BiGaInAg9 (P3m1) / PET-OMAD-S (machine-learned potential) / GH: 16.15 GPa / aggregate Young's modulus Y (VRH): 45.76 GPa / C11: 119.9 GPa / C12: 79.91 GPa / C13: 74.67 GPa / C33: 130.2 GPa
Sn2GeSeTe2 (P-3m1) / DFT (PBE) (remark: doubtful) / GH: 32.29 GPa / aggregate Young's modulus Y (VRH): 78.22 GPa / C11: 86.23 GPa / C12: 18.77 GPa / C13: 30.85 GPa / C33: 72.72 GPa
Bi3SbS6 (R3m) / PET-MAD-S 1.6+D3(BJ) (machine-learned potential) / GH: 21.50 GPa / aggregate Young's modulus Y (VRH): 54.40 GPa / C11: 87.26 GPa / C12: 28.02 GPa / C13: 23.16 GPa / C33: 44.66 GPa
Hg5Se2Te3 (Cm) / MACE-MPA-0+D3(BJ) (machine-learned potential) / GH: 11.94 GPa / aggregate Young's modulus Y (VRH): 32.58 GPa
CdSiBi2 (P3m1) / PET-MAD-S 1.6 (machine-learned potential) / GH: 7.80 GPa / aggregate Young's modulus Y (VRH): 21.89 GPa / C11: 47.71 GPa / C12: 39.37 GPa / C13: 25.58 GPa / C33: 61.74 GPa
SiGe (P3m1) / DFT (r2SCAN) / GH: 62.90 GPa / aggregate Young's modulus Y (VRH): 151.3 GPa / C11: 179.5 GPa / C12: 45.12 GPa / C13: 27.08 GPa
LaZn (Pm-3m) / MACE-MPA-0 (machine-learned potential) / GH: 21.90 GPa / aggregate Young's modulus Y (VRH): 56.32 GPa / C11: 61.24 GPa / C12: 35.02 GPa / C44: 30.89 GPa / Poisson's ratio (Voigt–Reuss–Hill average): 0.285
ZnTe (R3m) / RPBE / GH: 18.37 GPa / aggregate Young's modulus Y (VRH): 46.98 GPa / E − EWZ: -6.29 meV/atom / Poisson's ratio (Voigt–Reuss–Hill average): 0.279 / longitudinal wave speed cL in a polycrystal: 3.463 km/s / transverse wave speed cT in a polycrystalline solid: 1.917 km/s; vs lab value: ZnTe (F-43m): shear modulus 23.4 GPa, Young's modulus 61.1 GPa, Poisson's ratio 0.31, longitudinal speed of sound 3.8 km/s (298 K)
Al2YTiO6 (P-3m1) / SevenNet-0 (machine-learned potential) / GH: 75.96 GPa / aggregate Young's modulus Y (VRH): 199.7 GPa / C11: 243.7 GPa / C12: 130.8 GPa / C13: 147.9 GPa / C33: 282.0 GPa
SnMnS3 (R3) / MACE-MPA-0 (machine-learned potential) / GH: 21.70 GPa / aggregate Young's modulus Y (VRH): 56.31 GPa / C11: 99.00 GPa / C12: 42.20 GPa / C13: 22.74 GPa / C33: 61.67 GPa
Ag2CaNI (P4/mmm) / DFT (PBE) / GH: 22.36 GPa / aggregate Young's modulus Y (VRH): 59.72 GPa / C11: 87.60 GPa / C12: 58.69 GPa / C13: 41.75 GPa / C33: 86.81 GPa
Al3Nb2Zr3 (P63/mcm) / PET-OMAD-S (machine-learned potential) / GH: 44.49 GPa / aggregate Young's modulus Y (VRH): 117.7 GPa / C11: 177.1 GPa / C12: 94.73 GPa / C13: 72.45 GPa / C33: 165.2 GPa
Al2Ga2AsSb3 (P-4m2) / MACE-MPA-0 (machine-learned potential) / GH: 26.44 GPa / aggregate Young's modulus Y (VRH): 68.12 GPa / C11: 94.61 GPa / C12: 23.76 GPa / C13: 42.79 GPa / C33: 75.13 GPa
HfNF (F-43m) / DFT (PBEsol) / GH: 90.90 GPa / aggregate Young's modulus Y (VRH): 241.1 GPa / C11: 480.8 GPa / C12: 105.8 GPa / C44: 53.37 GPa
KNaSi7 (P3m1) / PET-OMat-S (machine-learned potential) / GH: 17.68 GPa / aggregate Young's modulus Y (VRH): 45.24 GPa / C11: 52.92 GPa / C12: 16.07 GPa / C13: 26.51 GPa / C33: 72.00 GPa
AlAuSeTe (R3m) / SevenNet-0 (machine-learned potential) / GH: 9.85 GPa / aggregate Young's modulus Y (VRH): 27.55 GPa / C11: 81.53 GPa / C12: 57.84 GPa / C13: 27.45 GPa / C33: 48.78 GPa